Computed values

r²SCAN run on SnTiPb2O6 (space group Pmm2, orthorhombic) finished: energy of formation = -2.05 eV/atom
GGA-PBEsol run on Ta2TiC3 (space group P-3m1), -1.5% uniaxial strain along [0001] finished: volume = 10.6 Å³/atom
MACE-MPA-0+D3(BJ) (machine-learned potential) run on ordered WS0.25Se1.75 (space group Pm, monoclinic), sheared by +3.6% between the [010] and [001] axes finished: energy relative to the unstrained cell = 1.459 meV/atom, shear stress = 0.592 GPa
MACE-MPA-0 (machine-learned potential) run on rock-salt HfN (space group Fm-3m) finished: shear modulus (Hill average) = 128.6 GPa, Young's modulus (Hill average) = 335.1 GPa, elastic constant C11 = 505.8 GPa, elastic constant C12 = 172.2 GPa, elastic constant C44 = 108.0 GPa, Poisson's ratio (Hill average) = 0.303; vs experiment: shear modulus 174 GPa (rock salt), Young's modulus 498 GPa (rock salt, orientation average from single-crystal elastic constants), C11 679 GPa (rock salt), C12 119 GPa (rock salt), C44 150 GPa (295 K, neutron scattering), Poisson's ratio 0.25 (cubic)
GGA-PBE run on Ni2CoSi6 (space group P-3m1, trigonal), under biaxial strain of -1.5% in the (0001) plane finished: volume = 12.8 Å³/atom
rev-vdW-DF2 run on Pb5SeTe4 (space group I4/mmm) finished: energy of formation = -0.51 eV/atom
rev-vdW-DF2 run on LaCa2CP (space group P4mm, tetragonal), under biaxial strain of -0.75% in the (001) plane finished: density of states within about 0.2 eV of the Fermi level = 0.075 states/eV per atom
WC run on LuNi5 (space group P6/mmm), +2.4% biaxial strain in the (11-20) plane finished: density of states within about 0.2 eV of the Fermi level = 1.023 states/eV per atom, spin polarisation near the Fermi level = -31.09 %, largest spin moment on one atom = 0.359 μB
GGA-PBEsol run on Sn3Co2Fe (space group Cmmm, orthorhombic), uniaxially strained by -1% along [100] finished: lattice constant a = 5.200 Å, lattice constant b = 9.005 Å, lattice constant c = 4.235 Å, density = 8.873 g/cm³, mean distance to the nearest neighbour = 2.596 Å, shortest distance from Fe to its first shell of neighbours = 2.598 Å
GGA-PBE run on CaSrNCl (space group R3m, rhombohedral) (remark: doubtful) finished: hole mass (harmonic mean over directions) = 2.691 m_e
GGA-PBEsol run on FeLa2LiO6 (space group R-3, rhombohedral), under biaxial strain of -2.4% in the (0001) plane finished: hole mass (harmonic mean over directions) = 1.091 m_e, largest spin moment on one atom = 2.259 μB, energy relative to the unstrained cell = 9.887 meV/atom, mean in-plane stress, positive in tension = -5.870 GPa
PET-MAD-S 1.6 (machine-learned potential) run on ordered InP0.25Sb0.75 (space group P-4m2, tetragonal) finished: elastic constant C44 = 30.45 GPa, Poisson's ratio (Hill average) = 0.294, Vickers hardness (empirical estimate) = 3.436 GPa, longitudinal speed of sound in a polycrystal = 3.772 km/s, transverse speed of sound in a polycrystal = 2.038 km/s, elastic Debye temperature = 212.4 K